## SnTlYI6 (space group #149)
r²SCAN results
volume: 46.1 Å³/atom

## MgB2C2 (space group #58), at 15 GPa
r²SCAN results
volume: 8.3 Å³/atom

## PbSiGe2 (space group #12), under uniaxial strain of +3% in the [010] direction
HSEsol results
volume: 25.7 Å³/atom

## chalcopyrite silver aluminium telluride
r²SCAN results
volume: 30.7 Å³/atom
observed: volume 29.31 Å³/atom (diffraction)

## Zr3W (space group Immm)
HSE06 results
volume: 21.2 Å³/atom

## ordered In0.25Al0.75N (space group #38), +1.5% (001) biaxial strain
GGA-PBEsol results
volume: 11.8 Å³/atom

## Cs2OsO2Br4 (space group C2/m)
WC results
volume: 32.3 Å³/atom

## AuC2N3 (space group #63)
HSE06+D3 results
volume: 15.2 Å³/atom

## Cu5Ge (space group #155), +0.8% (0001) biaxial strain
GGA-PBEsol results
volume: 12.0 Å³/atom

## CaGeAs2 (space group #122)
PET-OMat-S+D3(BJ) (machine-learned potential) results
volume: 24.7 Å³/atom

## AlB2-type zirconium diboride, +1% (10-10) biaxial strain
HSE06 results
volume: 10.3 Å³/atom
observed: unstrained ZrB2 (P6/mmm): volume 10.18 Å³/atom (diffraction)

## Zn3Cd4S5Te2 (space group #160)
r²SCAN results
volume: 25.3 Å³/atom

## Cd2Si2P3As (space group C2)
PET-OMAD-S (machine-learned potential) results
volume: 21.6 Å³/atom

## 4H-elemental silver, -1% (0001) biaxial strain
LDA results
volume: 15.9 Å³/atom
observed: unstrained Ag (P63/mmc): volume 18.04 Å³/atom (diffraction)

## Ac2YTl3Te6 (space group C2/m)
GGA-PBEsol results
volume: 36.6 Å³/atom

## In2Zn2CoPdTi2 (space group #115)
HSE06 results
volume: 15.6 Å³/atom

## GeSi2 (space group #74)
revTPSS results
volume: 21.0 Å³/atom

## Tl6WO12 (space group R-3)
r2SCAN+rVV10 results
volume: 13.5 Å³/atom

## CaYIr2Rh2 (space group Imm2)
LDA results
volume: 16.9 Å³/atom

## Cu2SiSe2Te (space group #44)
r²SCAN results
volume: 22.4 Å³/atom

## CuCo (space group #194)
r²SCAN results
volume: 11.3 Å³/atom

## SrIn2SnO6 (space group R-3)
r2SCAN+D3(BJ) results
volume: 15.4 Å³/atom

## SrMgPt2Ga4 (space group Amm2)
r²SCAN results
volume: 18.9 Å³/atom

## MnCo2Sn (space group Fm-3m), -3% uniaxial strain along [110]
r²SCAN results
volume: 13.0 Å³/atom
observed: unstrained MnCo2Sn (Fm-3m): volume 13.57 Å³/atom (diffraction)